[HSE06] Pu3Cd (space group P4mm): density of states N(E) averaged over approximately EF ± 0.4 eV = 0.737 states/eV per atom, max. atomic spin moment ms = 4.441 μ_B
[HSE06] HfPd6Al (space group Amm2): density of states N(E) averaged over approximately EF ± 0.4 eV = 0.235 states/eV per atom
[r2SCAN] Rb2MnFeC6N6 (space group Fm-3m), +1% uniaxial strain along [111]: density of states N(E) averaged over approximately EF ± 0.4 eV = 0.257 states/eV per atom, spin polarization near the Fermi level = -99.98 %, max. atomic spin moment ms = 1.006 μ_B, ΔE vs. the undeformed cell = 0.051 meV per atom, uniaxial stress σ (positive in tension) = 0.124 GPa
[PBEsol] Zr2Ti3Ge4 (space group P21/c), under biaxial strain of +2.4% in the (001) plane, other dimensions fixed: density of states N(E) averaged over approximately EF ± 0.4 eV = 0.636 states/eV per atom, ΔE vs. the undeformed cell = 18.34 meV per atom, half-trace of the in-plane stress tensor (compression negative) = 7.555 GPa
[PBEsol] Ti8AgAuGa6 (space group I4/mmm): density of states N(E) averaged over approximately EF ± 0.4 eV = 0.809 states/eV per atom
[r2SCAN] Nb3Co8Ag (space group P3m1), pressure: 12 GPa: density of states N(E) averaged over approximately EF ± 0.4 eV = 1.100 states/eV per atom, spin polarization near the Fermi level = -22.33 %, max. atomic spin moment ms = 1.406 μ_B
[LDA] Pb5SnS5Te (space group P3m1), under biaxial strain of -1.5% in the (0001) plane, other dimensions fixed: density of states N(E) averaged over approximately EF ± 0.4 eV = 0.076 states/eV per atom
[MS1] SnGe8C7 (space group P3m1): density of states N(E) averaged over approximately EF ± 0.4 eV = 0.198 states/eV per atom
[HSE06] manganese diboride (MnB2) (space group P6/mmm), uniaxial [0001] strain of +1.2%: density of states N(E) averaged over approximately EF ± 0.4 eV = 0.065 states/eV per atom, max. atomic spin moment ms = 3.297 μ_B; vs experiment: unstrained MnB2 (P6/mmm): ordered moment = 2.6 μB (for Mn, by neutron diffraction)
[r2SCAN] Mn3Hg3S4Te2 (space group P3m1), lattice fixed to that of Zn3Hg3S4Te2: density of states N(E) averaged over approximately EF ± 0.4 eV = 0.096 states/eV per atom, spin polarization near the Fermi level = -35.10 %, max. atomic spin moment ms = 4.447 μ_B
[PBEsol] CsUTiTe5 (space group Pmma), +2.4% biaxial strain in the (001) plane, other dimensions held: density of states N(E) averaged over approximately EF ± 0.4 eV = 0.932 states/eV per atom, spin polarization near the Fermi level = 63.48 %, max. atomic spin moment ms = 1.770 μ_B, half-trace of the in-plane stress tensor (compression negative) = 1.451 GPa
[PBEsol] Rb3NiO2 (space group P42/mnm): density of states N(E) averaged over approximately EF ± 0.4 eV = 0.469 states/eV per atom, spin polarization near the Fermi level = -98.03 %, max. atomic spin moment ms = 0.752 μ_B
[PBEsol] Ni12AlP3 (space group P4/mmm), pressure: 6 GPa: density of states N(E) averaged over approximately EF ± 0.4 eV = 0.718 states/eV per atom
[LDA] STe2 (space group Fmm2) (remark: doubtful): density of states N(E) averaged over approximately EF ± 0.4 eV = 0.360 states/eV per atom
[PBEsol] TiRh4ZnCdAl (space group P4mm), +1% uniaxial strain along [001]: density of states N(E) averaged over approximately EF ± 0.4 eV = 0.289 states/eV per atom, ΔE vs. the undeformed cell = 0.596 meV per atom, uniaxial stress σ (positive in tension) = 1.527 GPa
[r2SCAN+rVV10] Hf2ZrPd4Ge2Si2 (space group Immm), lattice fixed to that of Hf2ZrNi4Ge2Si2: density of states N(E) averaged over approximately EF ± 0.4 eV = 0.232 states/eV per atom
[WC] Pb3Sn2HgSe6 (space group C2/m): density of states N(E) averaged over approximately EF ± 0.4 eV = 0.187 states/eV per atom
[mBEEF] ScCo2C (space group P6222), pressure: 2.5 GPa: density of states N(E) averaged over approximately EF ± 0.4 eV = 0.779 states/eV per atom
[PBEsol] CoNi3Si4 (space group Pmc21), biaxially strained by -1.5% in the (001) plane: density of states N(E) averaged over approximately EF ± 0.4 eV = 0.282 states/eV per atom, half-trace of the in-plane stress tensor (compression negative) = -4.261 GPa
[N12] Sr3NiN3 (space group Cmcm): density of states N(E) averaged over approximately EF ± 0.4 eV = 0.610 states/eV per atom, max. atomic spin moment ms = 0.353 μ_B
[HSE06] Nb3RhCo4Ir4 (space group P2/m) (remark: doubtful: the cells may be in different spin or electronic states, so their differences needn't come from the stated change): density of states N(E) averaged over approximately EF ± 0.4 eV = 0.337 states/eV per atom
[PBEsol] C12H36Br2P4Tc (space group I-42m), pressure: 1 GPa: density of states N(E) averaged over approximately EF ± 0.4 eV = 0.060 states/eV per atom, spin polarization near the Fermi level = -70.76 %, max. atomic spin moment ms = 0.890 μ_B
[r2SCAN] PtRhNiAl3 (space group Pmmm): density of states N(E) averaged over approximately EF ± 0.4 eV = 0.366 states/eV per atom, total-energy difference E − E(ordered I4/mmm) = 3.735 meV per atom
[r2SCAN+SOC] Nb3AlN2 (space group P63/mmc), biaxially strained by -3% in the (0001) plane: density of states N(E) averaged over approximately EF ± 0.4 eV = 0.545 states/eV per atom, ΔE vs. the undeformed cell = 1.501 meV per atom, half-trace of the in-plane stress tensor (compression negative) = -0.007 GPa
[PBEsol] MnPd5 (space group Amm2), uniaxial [100] strain of -1.5%: density of states N(E) averaged over approximately EF ± 0.4 eV = 1.307 states/eV per atom, ΔE vs. the undeformed cell = 1.787 meV per atom, uniaxial stress σ (positive in tension) = -2.859 GPa
[HSE06] Np2Te5 (space group P42/nmc), uniaxial [110] strain of +1%: density of states N(E) averaged over approximately EF ± 0.4 eV = 0.536 states/eV per atom, spin polarization near the Fermi level = 46.95 %, max. atomic spin moment ms = 3.717 μ_B
[r2SCAN] FeCo2Ni9 (space group P4/mmm), pressure: 8 GPa: density of states N(E) averaged over approximately EF ± 0.4 eV = 0.943 states/eV per atom, spin polarization near the Fermi level = -71.26 %, max. atomic spin moment ms = 3.148 μ_B, orbital magnetic moment of the most magnetic element = 0.051 μ_B
[r2SCAN] CrV2WN4 (space group P-6m2), P-6m2 order with 18% unlike pairs: density of states N(E) averaged over approximately EF ± 0.4 eV = 0.518 states/eV per atom
[r2SCAN] Al6AsS4 (space group Cmcm): density of states N(E) averaged over approximately EF ± 0.4 eV = 0.207 states/eV per atom
[TASK] Co8Fe4AlSi3 (space group Pm-3m): density of states N(E) averaged over approximately EF ± 0.4 eV = 0.176 states/eV per atom, spin polarization near the Fermi level = 68.06 %, max. atomic spin moment ms = 3.146 μ_B
[r2SCAN] TiNi6Ge6 (space group P6/mmm): density of states N(E) averaged over approximately EF ± 0.4 eV = 0.558 states/eV per atom, spin polarization near the Fermi level = -3.66 %, max. atomic spin moment ms = 0.708 μ_B
[HSE06] Mn2AlGaGe2 (space group Imma), FM ordering: density of states N(E) averaged over approximately EF ± 0.4 eV = 0.313 states/eV per atom, spin polarization near the Fermi level = -29.60 %, max. atomic spin moment ms = 3.322 μ_B